Calculated properties

MS2 predicts that sodium lutetium sulfide (space group R-3m, No. 166) has a calculated E_gap of 2.54 eV.

In the lab, LuVO4 (I41/amd) shows a band gap of 3.8 eV (single crystal). r²SCAN with its own U and V gives zircon-type LuVO4 (space group I41/amd) (on the r2SCAN structure) a calculated E_gap of 4.20 eV.

When Li3N (P6/mmm) is measured, the band gap is 2.18 eV (hexagonal alpha-Li3N, single crystal, optical measurement). r²SCAN0 gives alpha-trilithium nitride a calculated E_gap of 3.00 eV.

r²SCANh gives potassium cyanide (space group Pmmn, No. 59) a calculated E_gap of 6.61 eV.

As measured, Bi2Ga4O9 (Pbam) has a band gap of 2.75 eV (powder). PBE0 predicts that Bi2Ga4O9 (space group Pbam) has a calculated E_gap of 5.03 eV.

DFT-HSE06 gives CsPbI2Br (space group Pnma, No. 62) (using the r2SCAN-rVV10 relaxed structure) a calculated E_gap of 2.40 eV.

DFT-HSE06 predicts that europium diselenide (space group I4/mcm, No. 140) has a calculated E_gap of 0.79 eV.

HSEsol gives silver orthovanadate (space group C2/c, No. 15) a calculated E_gap of 2.11 eV.

When PbBr2 (Pnma) is measured, the band gap is 4.1 eV (8 K, two-photon excitation spectroscopy). QSGW predicts that cotunnite-type plumbous bromide (space group Pnma, No. 62) (using the r2SCAN-rVV10 relaxed structure) has a calculated E_gap of 5.52 eV.

DFT-PBE gives sodium triborate (space group P2_1/c, No. 14) a calculated E_gap of 5.25 eV.

HSE06+D3 predicts that paraelectric rubidium dihydrogen orthophosphate (space group I-42d, No. 122) has a calculated E_gap of 7.47 eV.

In experiments on Bi12SiO20 (I23), the band gap is 3.4 eV (80 K, photocurrent excitation). HISS predicts that sillenite-type bismuth silicon oxide (r2SCAN-optimized structure) has a calculated E_gap of 4.15 eV.

When CuAlSe2 (I-42d) is measured, the band gap is 2.67 eV (chalcopyrite, 298 K). r²SCAN with spin-orbit coupling gives chalcopyrite copper aluminum selenide (space group I-42d, No. 122) (r2SCAN-optimized structure) a calculated E_gap of 1.48 eV.

Experiment gives PbCl2 (Pnma) a band gap of 4.86 eV (orthorhombic, 5 K, from n=1 and n=2 excitons, assumed hydrogenic, exciton series). an optimally tuned hybrid with spin-orbit coupling predicts that cotunnite (PbCl2) (space group Pnma) (on the r2SCAN+rVV10 structure) has a calculated E_gap of 4.94 eV.

When WSe2 (P63/mmc) is measured, the band gap is 1.3 eV (2H, time-resolved ARPES). HISS gives 2H-tungsten(IV) selenide (using the r2SCAN-rVV10 relaxed structure) a calculated E_gap of 1.58 eV.

Experiment gives LaCuOTe (P4/nmm) a band gap of 2.3 eV (ZrCuSiAs type). DD-r²SCANH with spin-orbit coupling predicts that lanthanum copper oxytelluride (space group P4/nmm, No. 129) (r2SCAN-optimized structure) has a calculated E_gap of 2.12 eV.